DFT results

When Ga1 Si1 Ti1 (space group #63) (ε_biax = -2.4% in the (001) plane) is calculated with HISS, the electronic DOS in a window of about ±0.2 eV centered on the Fermi energy is 0.295 states/eV per atom, the total energy per atom referenced to zero strain is 15.73 meV atom⁻¹ and the mean in-plane stress (negative in compression) is -7.577 GPa. When Au1 In1 Ti1 (space group #216) is calculated with HSE06 (remark: doubtful: it includes the strain energy of another functional's geometry), the enthalpy of formation is -0.3 eV per atom. We ran SevenNet-l3i5 (machine-learned potential) on N4 Nb1 Ti1 Zr2 (space group #25) and found that its minimum optical phonon frequency ω_min at the Γ point (imaginary modes negative) is 149.7 1/cm. In the lab, AgAlS2 (P3m1) shows a volume of 18.14 Å³/atom (diffraction). We ran r²SCAN on silver aluminum sulfide (space group #166) and found that its cell volume per atom is 20 Å³/atom.